First-principles data

cubic niobium stannide
functional: SevenNet-l3i5 (machine-learned potential)
volume: 19 Å³/atom
expt.: volume = 18.64 Å³/atom (diffraction)

HgGa4As4S (R3m), (11-20) surface, 6.0 Å film
functional: HSEsol
ionization potential: 5.7 eV

PdAu3Cu2In3 (P-62m), neutral B interstitial, 27-atom cell, from the pure elements
functional: r2SCAN+SOC
remark: doubtful: it includes the strain energy of another functional's geometry
formation energy: 1.6 eV

Lu₂MoO₆ (I-42m, #121)
functional: PET-MAD-S 1.6 (machine-learned potential)
bulk modulus: 134 GPa

Ge₂NaO₆Sc(001) slab (C2/c, #15), 5.3 Å thick layer
functional: BEEF-vdW
ionization potential: 6.3 eV

PbPdO2 (Imma), neutral Pb vacancy, 32-atom cell
functional: TM
density of states within about 0.4 eV of the Fermi level: 0.351 states/eV per atom

At₂Cl₂Cs₂Sn(100) slab (I4/mmm, #139), 11.1 Å thick layer
functional: DFT-HSE06
mean distance to the nearest neighbour: 3.090 Å
distance between the film's outermost nuclei: 9.026 Å
shortest distance between two atoms: 2.578 Å

CsCl-type RuV, Zn_V center, substituted fraction x = 1/16
functional: optB88-vdW
remark: doubtful: it includes the strain energy of another functional's geometry
substitution energy: -0.8 eV

Hf₁₀Sb₄SnV (C2, #5), Ta_Hf center (6-fold site), substituted fraction x = 1/20
functional: DFT-PBEsol
density of states within about 0.4 eV of the Fermi level: 0.796 states/eV per atom

Br₂K₂ORb₂(100) slab (I4/mmm, #139), 10.3 Å thick layer
functional: DFT-PBEsol
surface energy: 0.2 J/m2

BaIrP₂Rh(100) slab (I-4m2, #119), 5.9 Å thick layer
functional: DFT-PBEsol
remark: doubtful: the cells may differ in a second way, such as a distortion that only some of them made, so their differences needn't come from the stated change
surface energy: 1.3 J/m2

B₄MnV₂ (Imm2, #44)
functional: DFT-r2SCAN
magnetic moment: 0.3 μB/atom

S₅Se₃VW₃ (P3m1, #156), Va_W (q = 0) center (site 2 of 3), calculated in a cell of 36 atoms
functional: DFT (LDA)
density of states within about 0.4 eV of the Fermi level: 0.272 states/eV per atom
spin polarisation near the Fermi level: -2.31 %
net spin moment of the cell: 1.481 μB
largest spin moment on one atom: 0.462 μB

Sr5InGa5 (P-6m2), neutral Ga vacancy (4-fold site), 33-atom cell
functional: DFT-r2SCAN
density of states within about 0.4 eV of the Fermi level: 0.509 states/eV per atom

ordered SnSe₀.₂₅Te₀.₇₅ (Cmmm, #65)
functional: BEEF-vdW
calculated gap between filled and empty levels: 0.062 eV

In₄PdY₅ (P4/mmm, #123)
functional: DFT-HSE06
density of states within about 0.2 eV of the Fermi level: 0.426 states/eV per atom